{"formula": "rutile titanium dioxide", "xc": "r²SCAN", "calculated band-gap energy [eV]": 2.19, "expt.": "band gap 3.1 eV (rutile, nominal reported gap)"}
{"formula": "alpha-molybdenum diboride(11-20) slab", "case": "7.5 Å thin film", "xc": "vdW-DF-cx", "remark": "doubtful: it includes the strain energy of another functional's geometry", "surface energy γ [J/m²]": 2.80}
{"formula": "monoclinic In4 S2 Se1 Te1", "sg": "Cm, No. 8", "xc": "HSE06@PBE", "calculated band-gap energy [eV]": 1.07}
{"formula": "Al8P3As5", "sg": "Cm", "case": "S substituting for As (site 3 of 5), 1 in 10", "xc": "GGA-PBE", "lattice constant a [Å]": 26.00, "lattice parameter b [Å]": 3.986, "unit cell dimension c [Å]": 6.911, "⟨d⟩ from the doped site to its 4 NNs [Å]": 2.463, "ΔV_atom/V_atom [%]": -1.150}
{"formula": "rhombohedral Ga3 O7 P1", "sg": "R3m, No. 160", "xc": "GGA-PBE", "cell volume per atom [Å³ per atom]": 11.5, "expt.": "volume 11.06 Å³/atom (293 K, diffraction)"}
{"formula": "Ba2LaNbO6", "sg": "C2/m", "case": "Sc substituting for La, 1 in 4", "xc": "GGA-PBEsol", "calculated widest band gap in the vicinity of the Fermi level [eV]": 2.927, "calculated electronic gap between occupied and empty levels [eV]": 2.927}
{"formula": "NaBiSe2", "sg": "R3m", "xc": "HSE06@PBE", "calculated band-gap energy [eV]": 1.78}
{"formula": "orthorhombic Al1 As1 Ga2 Sb2(010) slab", "sg": "Imm2, No. 44", "case": "6.4 Å thin film", "xc": "GGA-PBE", "EA [eV]": 4.66}